DFT results

## ordered Zr₀.₂₅Ti₀.₇₅O₂ in Pm, uniaxial strain ε = +1.2% along [010]
PBEsol results
volume: 12.2 Å³/atom

## intermetallic MgFePd₆ in P4/mmm, under biaxial strain of -2% in the (001) plane
PET-OMat-S (machine-learned potential) results
energy relative to the unstrained cell: 5.306 meV/atom
mean in-plane stress, positive in tension: -2.949 GPa

## ordered Si₀.₅Ge₀.₂₅Sn₀.₂₅ in Pmm2, under biaxial strain of +4.5% in the (001) plane
B3PW91 results
calculated band gap: 0.82 eV

## Y4SnPTe2 in Imma, C2/m order with 46% unlike pairs
MACE-MPA-0 (machine-learned potential) results
energy relative to the P2/m order with 46% unlike pairs: -0.786 meV/atom

## Pb₂CdS₂Se in Imm2, shear strain of +2.25% between the [001] and [100] directions
GLLB-SC results
mean electron mass: 0.20 m_e

## NaHg₂GaSe₃S in Cm
GW (G0W0@HSE06) results
calculated band gap: 1.45 eV

## intermetallic ScAuAg in I4mm
HSE06 results
calculated band gap: 0.00 eV

## W3OsS4 in P-1
HSE12s results
calculated band gap: 0.00 eV

## Cu₂GeSeS₂ in Cc
HSE06 results
calculated band gap: 0.99 eV

## ordered Sn₀.₁₂₅Ge₀.₁₂₅Si₀.₇₅ in I-4
PBEsol results
volume: 21.9 Å³/atom

## GeTi4C4Sn in I-4
PBEsol results
volume: 15.1 Å³/atom

## MoRu5 in Cmmm
SevenNet-l3i5 (machine-learned potential) results
volume: 14.3 Å³/atom

## intermetallic Pd₂Ni₃In₂ in C2/m
HSEsol results
density of states within about 0.2 eV of the Fermi level: 0.376 states/eV per atom

## intermetallic Co₅Pd in P-3m1
PBEsol results
remark: doubtful: the average over energy may be far from the value at the Fermi level itself, and can even change the other way
density of states within about 0.2 eV of the Fermi level: 1.092 states/eV per atom
spin polarisation near the Fermi level: -70.56 %

## Ag₆Ge₂O₇ in P2₁
r2SCAN+D3(BJ) results
volume: 14.2 Å³/atom
measured: volume = 14.50 Å³/atom (diffraction)

## Hg8SeTe7 in Pmm2
r²SCAN results
energy of formation: -0.20 eV/atom

## iron indium antimonide Fe₆InSb in P4/mmm, under biaxial strain of +2.4% in the (001) plane
HSE12 results
net moment: 2.26 μB/atom

## cobalt nickel silicide CoNiSi₂ in P2₁, under biaxial strain of +2.4% in the (010) plane
PBEsol results
energy relative to the unstrained cell: 13.19 meV/atom
mean in-plane stress, positive in tension: 8.083 GPa

## intermetallic Sr₅Pt₂Sn in I4/mcm
PBEsol results
volume: 31.5 Å³/atom

## ZrNbGa in I4/mmm
PET-OMAD-S (machine-learned potential) results
elastic constant C44: 50.86 GPa
Poisson's ratio (Hill average): 0.357

## intermetallic VPd₇ in Fm-3m
HISS results
volume: 15.2 Å³/atom

## LiNbCoAl in P42/mmc
PBEsol results
density of states within about 0.4 eV of the Fermi level: 0.551 states/eV per atom
spin polarisation near the Fermi level: -1.09 %
largest spin moment on one atom: 0.602 μB
energy relative to the F-43m order: 230.9 meV/atom

## ruthenium selenide RuSe₄ in C2/m
r²SCAN results
energy of formation: -0.19 eV/atom

## Na2Sb2SeS3 in C2/m
PBEsol results
energy of formation: -0.66 eV/atom